Calculated properties

| compound | symmetry | case | method | remark | result | measured |
|---|---|---|---|---|---|---|
| NaCsGeH₆ | F4̄3m, #216 | - | PET-MAD-S 1.6 (machine-learned potential) | - | lowest ω_opt(Γ) (< 0 if imaginary) 111.4 cm^-1 | - |
| α-trizinc diphosphide | - | - | DFT-PBE | - | V/N 18.8 Å³ per atom | volume = 18.59 Å³/atom (diffraction) |
| Al4P2AsSb | P-42m | - | MACE-MPA-0+D3(BJ) (machine-learned potential) | - | lowest ω_opt(Γ) (< 0 if imaginary) 84.75 cm^-1 | - |
| Ti₅Se₄ | I4/m, #87 | +1.5% biaxial strain in the (001) plane | DFT-r2SCAN | - | V/N 18.6 Å³ per atom | - |
| KMnH₃ | Pm3̄m, #221 | - | LDA (VWN) | doubtful | density of states N(E) averaged over approximately EF ± 0.2 eV 0.498 states/eV per atom; degree of spin polarisation around EF -69.39 % | - |
| Mn₃Co₃Sn₂ | P4̄m2, #115 | -2.4% biaxial strain in the (001) plane, other dimensions held | DFT-PBEsol | - | net magnetic moment μ 1.35 μB per atom | - |
| RuCoPd2Si8 | P2/m | - | PET-OMat-S (machine-learned potential) | doubtful: it relaxed to a cell whose proportions differ from the given one's by over 8% | ΔEf -0.31 eV/atom | - |
| Ga₃Sb₂As | P3m1, #156 | - | DFT-r2SCAN | - | density of states N(E) averaged over approximately EF ± 0.2 eV 0.021 states/eV per atom | - |
| pyrite-type platinum diarsenide | - | - | MACE-MPA-0 (machine-learned potential) | doubtful: it includes the strain energy of another functional's geometry | ΔEf -0.53 eV/atom | formation enthalpy = -176 kJ/mol (give or take 0.051, at 298 K, from decomposition pressures by torsion effusion) |
| CoPt₂Ni | P3m1, #156 | -3% biaxial strain in the (0001) plane | WC | - | density of states N(E) averaged over approximately EF ± 0.2 eV 1.146 states/eV per atom; mean magnitude of the group velocity on the Fermi surface 3.397 10⁵ m/s; degree of spin polarisation around EF -65.93 %; highest spin magnetic moment among all atomic sites 1.931 μB | - |
| Mg7MnAs4 | P-42m | at 2 GPa | DFT-PBE | - | a-axis lattice constant 6.223 Å; cell parameter along the c axis 6.808 Å; density 3.305 g cm⁻³; average nearest-neighbor distance 2.602 Å; minimum first-shell coordination distance d_min of Mn 2.463 Å; longest Mn–neighbour distance in the first coordination sphere 2.463 Å | - |
| ordered W₀.₅Mo₀.₅Te₂ | P6̄m2, #187 | at 1.5 GPa | r2SCAN+rVV10 | - | average electron effective mass 0.45 m_0 | - |
| Sr₃VP₃ | Cmce, #64 | - | DFT-PBE | - | a-axis lattice constant 18.46 Å; b 6.507 Å; cell parameter along the c axis 12.43 Å | - |
| ZnSn₃O₄ | P4mm, #99 | at 1 GPa | rev-vdW-DF2 | - | a-axis lattice constant 3.859 Å; cell parameter along the c axis 9.115 Å; density 5.939 g cm⁻³; average nearest-neighbor distance 2.153 Å | - |
| InAlSb2 | P-4m2 | - | DFT-PBEsol | - | V/N 31.8 Å³ per atom | - |
| TaCu | P6̄m2, #187 | - | PET-OMat-S (machine-learned potential) | - | ΔEf 0.25 eV/atom | - |